Cs2TlInF6 (Fm-3m, no. 225) | DFT-PBEsol | density 5.580 g cm⁻³ | average distance from each atom to its closest neighbor 2.388 Å | lattice constant a 9.405 Å | mean distance d_avg of the 6 nearest atoms from the Tl site 2.619 Å
BeAu4S6 (R-3m, no. 166) | MACE-MPA-0 (machine-learned potential) | ΔEf -0.03 eV per atom
D022 NbNi3 | DFT-PBEsol | bulk resistivity × MFP, basal plane 11.45 10⁻¹⁶ Ω m² | ρλ along the c-axis 19.07 10⁻¹⁶ Ω m²
Fe5Ni3 (C222, no. 21), +2% biaxial strain in the (001) plane | SevenNet-0 (machine-learned potential) | V/N 11.7 Å³ per atom
FeCo3 (Cmmm, no. 65), +2.25% uniaxial strain along [001] | MACE-MPA-0 (machine-learned potential) | V/N 11.3 Å³ per atom
LuScAl2O6 (Fm-3m) | DFT (r2SCAN) | ΔEf -3.24 eV per atom
wurtzite cadmium(II) sulfide (P63mc, no. 186) | optB88-vdW | arithmetic mean of the Voigt and Reuss shear moduli 15.60 GPa | Young's modulus (Voigt–Reuss–Hill average) 42.94 GPa | elastic tensor component C11 79.92 GPa | elastic tensor component C12 50.32 GPa | elastic tensor component C13 42.41 GPa | elastic tensor component C33 89.39 GPa; vs expt.: shear modulus = 15 GPa (hexagonal, 293 K, polycrystal average from single-crystal data), Young's modulus = 45 GPa, C11 = 85.65 GPa (hexagonal, single crystal, constant electric field), C12 = 52.1 GPa (hexagonal (6mm), single crystal), C13 = 45.67 GPa (hexagonal, single crystal, 298 K), C33 = 93.61 GPa (hexagonal, single crystal, 298 K)
ordered GaP0.75Sb0.25 (R3m, no. 160) | HSE06+D4 | computed electronic band gap 0.50 eV
ordered Ga0.5Al0.5N (P3m1, no. 156) | DFT-PBEsol | relative energy taking the Cm atomic ordering with 50% unlike-species pairs as zero 2.459 meV/atom
high quartz (silicon dioxide), +2.4% shear strain between [0001] and [11-20] | HSE06@PBE | computed direct band gap 7.629 eV; vs expt.: unstrained SiO2 (P42/mnm): optical gap = 8.75 eV (single crystal, 290 K, optical absorption threshold)
LaYAl2O6 (I-42m, no. 121), +2.4% uniaxial strain along [110], other dimensions held | DFT-PBEsol | energy relative to the unstrained structure 5.605 meV/atom | applied uniaxial stress (σ > 0 for tension) 7.078 GPa
Fe3IrNi2B6 (Amm2) | MACE-MPA-0 (machine-learned potential) | V/N 8.3 Å³ per atom